Task: estimate the DFT-r2SCAN result for Cu₂Ta₄O₁₁ [C2/c].
Answer: K0 206 GPa

When V3Si (Pm-3n) is measured, the bulk modulus is 176 GPa (300 K).
Q: What does DFT-PBEsol give for A15 V3Si [Pm-3n]?
A: The K0 is 212 GPa.